Neutral tin on the germanium site (Sn_Ge) in orthorhombic SnGeO4 [No. 65] (24-atom host supercell, chemical potentials taken from the elemental phases) was studied in DFT (PBE), where its formation energy equals 0.00 eV. Within DFT (PBEsol), the (010) surface of NaNO2 [Imm2] (10.8 Å film) is found to have a surface energy of 0.34 J/m2. A sheet of rhombohedral GeSe [R3m] (1 layer) was studied in rev-vdW-DF2 (remark: doubtful), where its electron affinity equals 3.97 eV. When GeSe (Pnma) is measured, the electron affinity is 4.27 eV (ionisation energy less the band gap). A neutral Na vacancy in Na2LiN3O6 [Cm] (24-atom cell) was studied in RPBE, where its net spin moment of the cell equals 1 μB and its largest spin moment on one atom equals 0.302 μB. A neutral S vacancy (next to 2 Ta and 1 W) in a sheet of TaNbWSe4S2 (27-atom cell, from the pure elements) was studied in PET-OMat-S (machine-learned potential), where its formation energy equals 3.10 eV. The (100) surface of FeNbO4 [Cmmm] (9.8 Å film) was studied in DFT (PBEsol) (remark: not the ground state), where its mean distance to the nearest neighbour equals 1.915 Å, its distance between the film's outermost nuclei equals 8.816 Å and its shortest distance between two atoms equals 1.805 Å. HfSnSe4 [C2/m] was studied in PBE+D3(BJ), where its volume equals 25.1 Å³/atom. Gallium-site cadmium (Cd_Ga) in rhombohedral GaAlAsBi [No. 160] (1/7 substitution) was studied in DFT (LDA), where its substitution energy equals 0.59 eV. Within DFT (PBEsol), a neutral tin vacancy (V_Sn) (next to 6 Te) in trigonal PbSn2SeTe2 [No. 156] (calculated in a cell of 24 atoms) is found to have a mean outward shift of the defect site's first shell of neighbours of -0.074 Å and a largest shift of a host atom of 0.231 Å. Sc3AlGa4S12 [R3] was studied in DFT (PBE), where its volume equals 19.8 Å³/atom. Within DFT (PBEsol), orthorhombic zirconium titanium silicide (ZrTiSi2) [No. 26] (remark: doubtful: it includes the strain energy of another functional's geometry) is found to have a formation energy of -0.91 eV/atom. Neutral titanium on the ruthenium site (Ti_Ru) in tetragonal titanium ruthenium oxide (TiRuO4) [No. 113] (24-atom host supercell, chemical potentials taken from the elemental phases) was studied in DFT (r2SCAN), where its formation energy equals -6.39 eV. Within DFT (PBEsol), neutral nickel on the beryllium site (Ni_Be) in cubic beryllium nickel silicide (Be4NiSi) [No. 216] (calculated in a cell of 24 atoms) (remark: doubtful) is found to have a density of states within about 0.4 eV of the Fermi level of 0.247 states/eV per atom. Within PBE+D3(BJ), triclinic Sb4Se3Te3 [No. 2] is found to have a lattice constant a of 4.141 Å, a lattice constant b of 7.133 Å and a lattice constant c of 10.17 Å. rhombohedral CdPbSSe [No. 160] was studied in PBE0@PBE, where its computed band gap equals 2.63 eV. Within DFT (PBEsol), alpha-WSi2(001) (film thickness 11.7 Å) is found to have a surface energy of 2.82 J/m2. Within hybrid DFT (HSE06), rhombohedral B2NP [No. 160] is found to have a computed smallest direct gap of 2.446 eV. monoclinic Zr2Hf3S9Se [No. 8] was studied in PBE0@PBE, where its computed band gap equals 2.38 eV. Within DFT (PBEsol), EuIn2As2 [P63/mmc] is found to have a largest spin moment on one atom of 6.767 μB. Within DFT (LDA), a neutral O interstitial in alpha-cristobalite SiO2 [P41212] (24-atom cell, O-rich) is found to have a formation energy of 1.70 eV. Within MACE-MPA-0 (machine-learned potential), a sheet of CuSnO2 [P4mm] (1 layer) (remark: doubtful: it includes the strain energy of another functional's geometry) is found to have a formation energy of -0.96 eV/atom. A 2D sheet of rhombohedral MoS2 (number of layers: 1) was studied in DFT (LDA), where its electron affinity equals 4.40 eV. In the lab, MoS2 (P63/mmc) shows an electron affinity of 4 eV. A 2D sheet of monoclinic silver aluminum chloride (AgAlCl4) [No. 12] (2 monolayers) was studied in DFT (LDA), where its electron affinity equals 3.84 eV. Within RPBE, orthorhombic Fe-Co-Ni compound Fe3Co2Ni [No. 65] is found to have a magnetic moment of 2.10 μB/atom.